Simulation summary

Calculations on CsKCl2 (P4/mmm) with DFT-LDA (remark: doubtful: it includes the strain energy of another functional's geometry) yield a ΔE_mix vs. Fm-3m KCl and Fm-3m CsCl of 45.13 meV/atom.
With PET-MAD-S 1.6 (machine-learned potential), we obtain for Sn2Si3Ge5 (C2) an enthalpy of formation of 0.04 eV atom⁻¹.
Calculations on a 2D slab of In2Ga4SeS5 (Cm) (1 layer) with PBE0@PBE yield a computed VBM–CBM gap of 3.43 eV.
With PBE+D3, we obtain for an InAl2P3(11-20) slab (P3m1) (4.0 Å film) an ionization energy of 6.08 eV.
Calculations on a K2TlIn(110) slab (F-43m) (8.7 Å film) with DFT (PBE) (remark: doubtful) yield a density of states N(E) averaged over approximately EF ± 0.2 eV of 0.638 states/eV per atom.
With DFT (PBEsol), we obtain for In substituting for Sb in Nb6BiSb (Pm-3) (1 in 4) a substitution energy of 1.37 eV.
With r2SCAN meta-GGA, we obtain for LuF3 (P-3m1) a lattice parameter along the a axis of 3.872 Å, a cell length c of 4.283 Å, a density of 6.926 g/cm^3, an avg. NN distance rNN of 2.213 Å and a minimum distance between any two atoms of 2.141 Å. When LuF3 (Pnma) is measured, the density is 8.44 g/cm³.
Calculations on a 2D slab of Sn2SSe3 (Cm) (3 layers) with HSE06@PBE yield a computed minimum direct band gap of 1.462 eV.
With PET-MAD-S 1.6 (machine-learned potential), we obtain for TaVF (Cm) (remark: doubtful: it relaxed to a cell whose proportions differ from the given one's by over 8%) a bulk modulus K of 151 GPa.
With DFT (PBE), we obtain for the (11-20) surface of GaAlPSb (R3m) (8.2 Å film) (remark: doubtful: it includes the strain energy of another functional's geometry) a surface energy σ of 0.48 J/m2.
With TPSS, we obtain for a MgZn2Se3(010) slab (Imm2) (18.3 Å film) (remark: doubtful: it includes the strain energy of another functional's geometry) a surface energy σ of 0.30 J/m2.
Calculations on the (100) surface of Zr2Zn (I4/mmm) (4.9 Å film) with r2SCAN meta-GGA yield a density of states N(E) averaged over approximately EF ± 0.2 eV of 1.027 states/eV per atom.
Calculations on a WGeSi(110) slab (P4/mmm) (4.6 Å film) with PET-OMat-S (machine-learned potential) yield a surface energy σ of 1.71 J/m2.
With DFT-LDA, we obtain for a FeB-type titanium monosilicide(001) slab (Pnma) (4.9 Å film) a WF of 4.55 eV.
With DFT (PBE), we obtain for an AuCuSn2(010) slab (Imm2) (5.3 Å film) an avg. NN distance rNN of 2.691 Å, a geometric slab thickness excluding atomic radii of 4.881 Å and a minimum distance between any two atoms of 2.471 Å.
With PBE+D3(BJ), we obtain for sulfur replacing nitrogen in 2H-aluminum nitride (1 in 18) a computed widest band gap in the vicinity of the Fermi level of 4.032 eV and a computed HOMO-LUMO gap of 0.000 eV. In the lab, undoped AlN (wurtzite, P63mc) shows a band gap of 6.2 eV (300 K, direct).
With DFT (PBE), we obtain for a (100) film of IrTe2 (about 10 Å thick) a density of states N(E) averaged over approximately EF ± 0.2 eV of 0.521 states/eV per atom.
Calculations on the (100) surface of SrCu2O3 (Cmmm) (3.9 Å film) with WC yield an electron affinity of 4.46 eV.
Calculations on the (100) surface of stishovite (SiO2) (P42/mnm) (12.6 Å film) with DFT-LDA yield an electron affinity of 4.11 eV. In experiments on SiO2 (amorphous), the electron affinity is 0.9 eV (300 K, approximate).
With r2SCAN meta-GGA, we obtain for a niobium diarsenide(110) slab (I4/mmm) (4.8 Å film) a WF of 4.58 eV.
Calculations on a neutral missing lead atom in PbSiGe2 (R3m) (28-atom cell, from the pure elements) with PET-MAD-S 1.6 (machine-learned potential) yield an E_form of 1.01 eV.
Calculations on a 2D slab of SnPtS2Se2 (Pm) (3 layers) with PBE+D3(BJ) yield a cleavage energy of 0.50 J/m2.
Calculations on Au (Im-3m) with DFT (PBEsol) yield a density of states N(E) averaged over approximately EF ± 0.4 eV of 0.277 states/eV per atom.
With r2SCAN meta-GGA, we obtain for aluminum tantalate (Pbcn) a V/N of 10.0 Å³ per atom. Experimentally, AlTaO4 (Pbcn) has a volume of 10.06 Å³/atom (diffraction).